First-principles data

PET-OMat-S (machine-learned potential) predicts that orthorhombic AcAg₂BS₄ (space group I222, orthorhombic) (under uniaxial strain of -3.6% in the [100] direction) has an average volume per atom of 20.1 Å3/atom.
HSE06 gives PbCdSe2 (space group R-3m) a calculated energy gap of 0.98 eV.
r²SCAN gives monoclinic ordered Hf₀.₅Ti₀.₅MoN₂ (space group P2/m, monoclinic) a calculated energy gap of 0.00 eV.
PBEsol predicts that tetragonal ZrTi₂Ru (space group P4mm, tetragonal) has a lowest zone-centre optic mode frequency (negative when imaginary) of 132.4 cm⁻¹, a basal-plane resistivity due to electron-phonon scattering at 300 K of 49.39 μΩ·cm, a c-axis electron-phonon resistivity at 300 K of 85.25 μΩ·cm, an electron-phonon coupling constant λ of 1.101 and an electron mean free path (EMFP) at 300 K of 1.793 nm.
WC predicts that TiNbCoSi2 (space group I-4m2) has an average DOS within approximately ±0.2 eV of the Fermi level of 0.865 states/eV per atom, a spin polarization ratio near the Fermi energy of 6.64 % and a highest spin moment of any atom of 1.095 μB.
HISS gives trigonal ordered In₀.₅Al₁.₅NP (space group P3m1, trigonal) (at the lattice parameters of GaAl₃N₂P₂) a calculated Eg^dir of 0.953 eV.
PBEsol predicts that trigonal HgAs₂ (space group P-3m1, trigonal) has an elastic stiffness c44 of 16.72 GPa, a polycrystalline Poisson's ratio ν (Hill average) of 0.313, a longitudinal sound velocity vl (polycrystalline) of 2.697 km s⁻¹, a shear sound speed (polycrystalline) of 1.407 km s⁻¹ and a Debye temperature derived from elastic moduli of 166.4 K.
LDA gives hexagonal KHIBr (space group P6₃mc, hexagonal) (remark: doubtful: it includes the strain energy of another functional's geometry) a mixing energy relative to KHBr₂ and KHI₂ in the P63/mmc structure of 3.800 meV/atom.
rVV10 predicts that Pb3Zn3Te5Se (space group Cm) has an average distance d_avg from Se to the 3 nearest atoms of 2.444 Å and an average distance d_avg from Te to the 3 nearest atoms of 2.869 Å.
r²SCAN predicts that hexagonal BaSi₂ (barium disilicide) (space group P6/mmm, hexagonal) has a lattice constant a of 4.118 Å, a c-axis lattice parameter of 5.116 Å, a density ρ of 4.277 g/cm³, an average nearest-neighbor distance ⟨dNN⟩ of 2.749 Å, a minimum first-shell coordination distance d_min of Ba of 3.492 Å and a d_max from Ba to its first coordination shell of 3.492 Å. In the lab, it shows a = 4.39, c = 4.83 Å (diffraction). In the lab, BaSi2 (orthorhombic BaSi2 type, Pnma) shows a density of 3.68 g/cm³.
PBEsol gives monoclinic ordered In₀.₅Ga₀.₅Sb (space group Cm, monoclinic) a VRH shear modulus G of 23.63 GPa, a Young's modulus E in the Hill approximation of 60.56 GPa, a polycrystalline Poisson's ratio ν (Hill average) of 0.281, an empirical-model Hv of 3.569 GPa, a longitudinal sound velocity vl (polycrystalline) of 3.709 km s⁻¹ and a shear sound speed (polycrystalline) of 2.046 km s⁻¹.
r²SCAN gives CoSi (space group Pnma) an average DOS within approximately ±0.2 eV of the Fermi level of 0.478 states/eV per atom.